Simulation summary

| Crystal | Symmetry | measured | Theory | Remark | Formation energy per atom [eV atom⁻¹] |
|---|---|---|---|---|---|
| V4KO10 | No. 63 | - | HSE06 | - | -2.41 |
| pyrite-type NiS2 | Pa-3 | formation enthalpy -34 kcal/mol (298 K) | PBE | - | -0.25 |
| Ba2TiO4 | P21/c | formation enthalpy -2243 kJ/mol | PET-OMat (a learned potential that was trained on PBE), at its own relaxed structure and not DFT's | - | -3.00 |
| Ag8GeS6 | No. 33 | formation enthalpy -287.9 kJ/mol (powder, 298 K, EMF with Ag4RbI5 solid electrolyte) | r²SCAN-L | - | -0.22 |
| rutile NiF2 | P42/mnm | formation enthalpy -651.5 kJ/mol (298 K) | LDA | - | -1.76 |
| Zn2MoO7Se | No. 4 | - | PBE0 | - | -1.52 |
| huntite-type GdFe3B4O12 | - | - | PBE+U | - | -2.47 |
| FeKO2 | No. 61 | formation enthalpy -691 kJ/mol (298 K, thermochemical tables) | LAK | - | -1.94 |
| NiLaC2 | No. 38 | - | RPBE | - | -0.23 |
| KInSe2 | C2/c | - | revPBE | - | -0.90 |
| MnP-type PdGe | Pnma | - | B3LYP | - | -0.41 |
| Cd4As2Br3 | Pa-3 | - | SCAN | - | -0.60 |
| TiBa2Ge2O8 | No. 35 | - | r²SCANh | - | -2.72 |
| Ti2Na2Sb2O | No. 139 | - | rev-vdW-DF2 | - | -1.14 |
| chalcopyrite AgInSe2 | I-42d | formation enthalpy -241.8 kJ/mol | MS2 | - | -0.35 |
| hexagonal Fe2P | - | formation enthalpy -38.5 kcal/mol (298 K) | r²SCAN+D3 | - | -0.36 |
| rhombohedral AlPrO3 | - | - | PBE0 | - | -3.41 |
| AlSc2 | No. 194 | - | PBE0 | - | -0.37 |
| WCeO4Cl | No. 7 | - | PBE+D3 | - | -2.59 |
| rock-salt LaP | No. 225 | formation enthalpy -72.2 kcal/mol (NaCl type) | rVV10 | - | -1.60 |
| klockmannite CuSe | P63/mmc | formation enthalpy -39.5 kJ/mol (α, 298.15 K, direct synthesis calorimetry) | BLYP | - | -0.18 |
| Bi12SiO20 | I23 | - | r²SCAN, corrected for spin-orbit coupling | - | -1.31 |
| LiOH | P4/nmm | formation enthalpy -484.93 kJ/mol (298.15 K) | vdW-DF2 | - | -1.73 |
| siderite (FeCO3) | R-3c | formation enthalpy -740.6 kJ/mol, or -1.535 eV/atom (298 K) | BEEF-vdW | - | -1.22 |
| Nb5Si3 | I4/mcm | formation enthalpy -486 kJ/mol (298 K) | r2SCAN | - | -0.74 |
| olivine FeLiPO4 | - | formation enthalpy -1616 kJ/mol (triphylite, 298 K) | PBEsol | - | -1.97 |
| orthorhombic ZnAs | - | - | PBEsol | - | -0.11 |
| Cs4GeP4Se12 | No. 29 | - | RPBE | it relaxed far from the starting structure | -0.57 |
| MoI2 | No. 64 | formation enthalpy -0.363 eV/atom | r²SCAN-L | - | -0.45 |
| Td-WTe2 | - | formation enthalpy -38 kJ/mol (single crystal, 298.15 K, fluorine combustion calorimetry) | r²SCAN+rVV10 | - | -0.12 |
| pyrite-type ZnS2 | - | - | HSE06 | - | -0.49 |
| TbB2 | P6/mmm | - | HSE06 | - | -0.57 |